2H-tungsten diselenide in P6$_3$/mmc, No. 194, +2% biaxial strain in the (0001) plane; PET-MAD-S 1.6+D3(BJ) (machine-learned potential); cell volume per atom: 21.6 A^3/atom [observed: unstrained WSe2 (P63/mmc): volume = 20.15 Å³/atom (diffraction)]
Cu2SiO4 in I41/amd, +0.8% biaxial strain in the (001) plane; SevenNet-l3i5 (machine-learned potential); strain energy E$_s$: 1.132 meV/atom; mean in-plane stress σ$_∥$ (positive = tensile): 2.093 GPa
Al$_2$S$_3$ (aluminium sulfide) in Cc, No. 9, on the lattice of Ga2S3; HSE06@PBE; computed band gap E$_g$: 3.83 eV [observed: unstrained Al2S3 (P61): band gap = 4.1 eV]
orthorhombic LaScO3 in Pnma, +3% uniaxial strain along [100]; PBEsol; distance from oxygen to the furthest atom in its first coordination sphere: 2.507 Å; average transverse strain: -0.859 %
CuGaS$_2$ (copper gallium disulfide) in P3m1, No. 156, +2% biaxial strain in the (0001) plane, other dimensions held; PBE; density of states within about 0.2 eV of the Fermi energy: 0.143 states/eV per atom
Zn2SSe in R3m, at 2 GPa; PBEsol; cell volume per atom: 20.2 A^3/atom
3R-WS2 in R3m, -1.5% biaxial strain in the (0001) plane; HSE06@PBE; computed band gap E$_g$: 1.39 eV [observed: unstrained WS2 (3R, R3m): optical gap = 2.07 eV]
SnSiO4 in Fmmm, at 6 GPa; SevenNet-l3i5+D3(BJ) (machine-learned potential); cell volume per atom: 21.8 A^3/atom
L12 FeNi3 in Pm-3m, -1% biaxial strain in the (001) plane; PBEsol; cell volume per atom: 10.5 A^3/atom [observed: unstrained FeNi3 (Pm-3m): volume = 11.14 Å³/atom (diffraction)]
WMoTe$_4$ in P$\bar{6}$m2, No. 187, -0.8% biaxial strain in the (0001) plane; PBE; computed band gap E$_g$: 0.71 eV
cubic fluorite stannic oxide; r2SCAN (remark: doubtful: it includes the strain energy of another functional's geometry); ΔH$_f$: -1.62 eV atom⁻¹ [observed: SnO2 (rutile, P42/mnm): formation enthalpy = -138.8 kcal/mol, or -2.006 eV/atom]
GaAlBN3 in P3m1; PBE; cell volume per atom: 9.5 A^3/atom
HfGeO4 in P-4m2; PBEsol; electron effective mass: 0.26 m_e
10H-ZnS in P63mc, +4.5% uniaxial strain along [0001]; PBE; lattice constant a: 3.813 Å; lattice parameter c: 32.86 Å; density: 3.911 g/cm³; average nearest-neighbor distance ⟨d$_{NN}$⟩: 2.367 Å; distance from sulfur to the closest atom in its first coordination shell: 2.366 Å; distance from sulfur to the furthest atom in its first coordination sphere: 2.420 Å [observed: unstrained ZnS (phase not stated): density = 4.09 g/cm³ (Irtran 2); unstrained ZnS (wurtzite 10H, P63mc): a = 3.824, c = 31.2 Å]
Zn$_4$TeSe$_3$ in P$\bar{4}$3m, No. 215; PBEsol+D3; frequency of the lowest Γ-point optical mode (negative values denote imaginary frequencies): 47.78 cm-1
Ga5P3As2 in R3m; r2SCAN; harmonic average of the effective mass of holes over crystal directions: 0.204 m_e